DFT results

Task: estimate the PBE result for silicon dioxide(010) (space group Pna2₁, No. 33) (film thickness 7.1 Å).
Answer: VBM depth below vacuum 7.97 eV
As measured, SiO2 (amorphous) has an ionisation energy of 9.4 eV.

Task: estimate the PET-MAD-S 1.6+D3(BJ) (machine-learned potential) result for potassium pentafluoroaluminate (space group P4/mmm, No. 123).
Answer: atomic volume 15.7 Å^3/atom
Experiment gives it a volume of 16.45 Å³/atom (diffraction).

Task: estimate the PBE result for scheelite-type CaMoO4 (space group I41/a).
Answer: calculated band gap 3.38 eV
When it is measured, the band gap is 3.79 eV (tetragonal scheelite, powder, UV-vis diffuse reflectance).

Q: What does r2SCAN give for Sb substituting for Si (site 4 of 8) in ZrTi2TaSi8 (space group Pmm2) (3.12% Sb)?
A: The lattice constant a is 3.590 angstrom, the lattice parameter b is 3.619 angstrom, the cell length c is 14.05 angstrom, the average nearest-neighbor distance at the 8-coordinate dopant site is 2.717 angstrom and the change in average atomic volume is 1.659 %.

Q: What does PBEsol give for In₅Ag₂(001) (space group C2/m, No. 12) (film thickness 14.2 Å)?
A: The surface formation energy is 0.52 J m⁻².

Q: What does PBE give for Al₂CoRh(110) (space group P4/mmm, No. 123) (film thickness 6.2 Å)?
A: The surface formation energy is 1.98 J m⁻².

Task: estimate the LDA result for a neutral In-on-Ga antisite in In2GaAlN4 (space group P3m1) (32-atom cell, from the pure elements) (remark: doubtful: it includes the strain energy of another functional's geometry).
Answer: E_f 0.77 eV

Task: estimate the PBE+D3(BJ) result for Si₂CGe(101̄0) (space group P6₃mc, No. 186) (film thickness 8.8 Å) (remark: doubtful: it includes the strain energy of another functional's geometry).
Answer: surface formation energy 0.77 J m⁻²

Task: estimate the PBE result for SnCuAg₂(100) (space group Pmmn, No. 59) (film thickness 4.7 Å).
Answer: WF 4.30 eV

Q: What does PBE give for a neutral Nb-on-Hf antisite in Hf2NbN3 (space group Immm) (30-atom cell)?
A: The density of states within about 0.4 eV of the Fermi energy is 0.312 states/eV per atom.

Task: estimate the PBE result for a sheet of MoSeTe (space group P-3m1) (1 layer) (remark: doubtful: it includes the strain energy of another functional's geometry).
Answer: heat of formation -0.46 eV atom⁻¹

Q: What does PET-OMat-S (machine-learned potential) give for Mg₂RbCsBr₃I₃ (space group P6̄m2, No. 187)?
A: The heat of formation is -1.56 eV atom⁻¹.